TmZn2 (Imma): theory against experiment

Volume: calculated: DFT (r2SCAN) 18.84 Å³/atom; DFT (PBEsol) 19.08 Å³/atom; SevenNet-0 (machine-learned potential) 19.53 Å³/atom | measured: 19.50 Å³/atom (diffraction)